Calculated properties

| Crystal | Symmetry | Case | Functional | Remark | Ionization energy [eV] | experimental value |
|---|---|---|---|---|---|---|
| In4GaP4As | Cm | (010) surface, 8.2 Å film | SCAN | - | 5.40 | - |
| trigonal ordered AlP₀.₅Sb₀.₅(112̄0) surface | P3m1 | 6.1 Å film | WC | - | 4.96 | - |
| orthorhombic HfSnS₄(110) surface | Imma | 7.7 Å film | HSE06@PBE | - | 6.75 | - |
| trigonal SnO₂(0001) surface | P3₁21 | 10.6 Å film | HSE06@PBE | - | 8.88 | SnO2 (P42/mnm): ionisation energy 7.9 eV (valence band maximum relative to vacuum) |
| hexagonal WSeTe | P6₃mc | ultrathin sheet, 2 layers | rVV10 | doubtful | 4.17 | - |
| 4H-SnS2 | P63mc | sheet, 5 layers | LDA | doubtful | 6.72 | SnS2 (P-3m1): ionisation energy 6.44 eV (single crystal, 300 K, slight surface contamination, possible band bending, XPS) |
| monoclinic ordered Al₀.₅Ga₀.₅As(010) surface | Cm | 9.9 Å film | PW91 | - | 5.32 | - |
| rhombohedral HgCdSTe(112̄0) surface | R3m | 8.9 Å film | PBEsol | - | 5.41 | - |
| orthorhombic CsI₃(001) surface | Pnma | 15.7 Å film | HSE06 | - | 6.79 | - |
| wurtzite BP(101̄0) surface | - | 11.0 Å film | SCAN | - | 5.23 | - |
| zinc-blende SiGe | F-43m | (110) surface, 5.9 Å film, hydrogen-capped | HSE06@PBE | - | 5.05 | - |
| 3C-SiC(110) surface | F4̄3m | 10.9 Å film, hydrogen-capped | PBEsol | - | 5.06 | - |
| 3R-MoS₂ | - | ultrathin sheet, 2 layers | HSE06 | doubtful | 5.76 | MoS2 (2H monolayer, P63/mmc): ionisation energy 6.02 eV (monolayer, UPS) |
| monoclinic Bi₄InSbTe₉ | Cm | ultrathin sheet, 2 layers | vdW-DF-cx | doubtful | 5.11 | - |
| beta-Si3N4 | P63/m | (0001) surface, 5.9 Å film | HSE06@PBE | - | 7.04 | - |
| monoclinic InScO₃(100) surface | C2/m | 11.5 Å film | PBE | - | 6.04 | - |
| hexagonal InS | P6₃/mmc | ultrathin sheet, 4 layers | PBE+D3(BJ) | - | 5.90 | - |
| monoclinic ordered Sn₀.₅Si₂.₅C(010) surface | Cm | 3.6 Å film | PBE | - | 5.02 | - |
| cubic Ag2O | Pn-3m | (111) surface, 8.1 Å film | PBEsol | - | 5.14 | - |
| ZnGeN2 | P3m1 | (11-20) surface, 6.4 Å film | PBE | - | 5.38 | - |
| rhombohedral ordered Sn₀.₂₅Ge₀.₇₅(112̄0) surface | R3m | 10.6 Å film, hydrogen-capped | PBE | - | 4.43 | - |
| CsInTe3 | P21/c | (010) surface, 13.3 Å film | PBEsol | - | 4.25 | - |
| zinc-blende AlAs(110) surface | F4̄3m | 8.1 Å film | r2SCAN | - | 5.66 | AlAs (F-43m): ionisation energy 6 eV |
| monoclinic WMo₂S₆ | Cm | ultrathin sheet, 2 layers | optB88-vdW | doubtful | 5.49 | - |